Calculated properties

At the DFT (PBEsol) level, Sn substituting for Al (site 1 of 3) in D023 ZrAl3 (I4/mmm) (1 in 30) shows a density of states within about 0.4 eV of the Fermi energy of 0.277 states/eV per atom. According to DFT (r2SCAN), Ti2Zr2NbHfN6 (No. 6) has a density of states within about 0.4 eV of the Fermi energy of 0.403 states/eV per atom. According to DFT (LDA), a neutral Si vacancy defect (site 2 of 2) in ordered W0.5Mo0.5SiC2 (No. 156) (32-atom cell) has a density of states within about 0.4 eV of the Fermi energy of 0.427 states/eV per atom. At the DFT (PBE) level, HfWO4 (hafnium tungsten oxide) (No. 47) shows a density of states within about 0.4 eV of the Fermi energy of 0.489 states/eV per atom. At the DFT (r2SCAN) level, CuMnO2 (C2/m) (remark: not the ground state) shows a density of states within about 0.4 eV of the Fermi energy of 0.060 states/eV per atom, a spin polarisation near the Fermi level of 98.94 % and a largest on-site spin moment of 3.308 μB. Experiment gives it an ordered moment of 3.03 μB (for Mn, 4 K, neutron powder diffraction). At the DFT (PBE) level, a neutral Ti vacancy defect in Ti3Se4 (titanium selenide) (No. 176) (28-atom cell) shows a density of states within about 0.4 eV of the Fermi energy of 0.677 states/eV per atom. At the revTPSS level, Sn incorporated on the Al sublattice (next to 8 Al, 2 Ta and 2 Ti) in intermetallic TiTaAl6 (No. 123) (1 in 24) shows a density of states within about 0.4 eV of the Fermi energy of 0.280 states/eV per atom. At the DFT (r2SCAN) level, a neutral Ag vacancy defect in intermetallic AgAl (No. 59) (under -1.2% of biaxial strain in the (010) plane, 32-atom cell) shows a density of states within about 0.4 eV of the Fermi energy of 0.263 states/eV per atom.